Formula & Space group & Method & Formation energy from the elements [eV/atom] & measured \\
\hline
CsIO$_{3}$ & R3m & HSE06, corrected for spin-orbit coupling & -0.85 & CsIO3 (phase not stated): formation enthalpy -525.9 kJ/mol (298 K) \\
tausonite (SrTiO$_{3}$) & - & B3LYP & -3.43 & formation enthalpy -397 kcal/mol (perovskite, 298 K) \\
spinel HgIn$_{2}$S$_{4}$ & - & revTPSS & -0.49 & - \\
orthorhombic SiS$_{2}$ & - & PBE+D3 & -0.66 & formation enthalpy -250.6 kJ/mol (298 K) \\
hP12-WB2 & P63/mmc & MS2 & -0.26 & - \\
CaTi2O4-type MgCr$_{2}$O$_{4}$ & - & revPBE & -1.99 & MgCr2O4 (Fd-3m): formation enthalpy -2.641 eV/atom (298 K) \\
KAg$_{2}$SbS$_{3}$ & P$\bar{1}$ & PBEsol & -0.45 & - \\
NdPt$_{2}$ & Fd$\bar{3}$m & BEEF-vdW & -1.03 & formation enthalpy -293.8 kJ/mol, or -1.015 eV/atom (powder, direct synthesis calorimetry) \\